DFT results

Task: estimate the DFT (PBEsol) result for half-Heusler MgCuBi (space group F-43m).
Answer: lattice constant a 6.335 Å
In experiments on it, a = 6.256 Å (cubic fluorite-like).

Q: What does DFT (PBE) give for B27 titanium monosilicide?
A: The lattice constant a is 6.534 Å, the lattice constant b is 3.648 Å and the lattice constant c is 5.008 Å.
Measurements on it find a = 6.55, b = 3.64, c = 4.99 Å (published cell of synthetic TiSi, on the paper's own axes).

Q: What does DFT (PBE) give for antifluorite dipotassium selenide?
A: The lattice constant a is 7.752 Å, the density is 2.241 g/cm³, the mean distance to the nearest neighbour is 3.357 Å and the mean distance from Se to its 8 nearest neighbours is 3.357 Å.
In experiments on K2Se (Fm-3m), a = 7.691 Å (fluorite or antifluorite) and the density is 2.29 g/cm³.

Q: What does DFT (PBEsol) give for ordered Cd0.5Hg0.5S (space group No. 160)?
A: The lattice constant a is 4.148 Å, the lattice constant c is 20.26 Å, the density is 6.223 g/cm³, the mean distance to the nearest neighbour is 2.534 Å and the shortest distance between two atoms is 2.529 Å.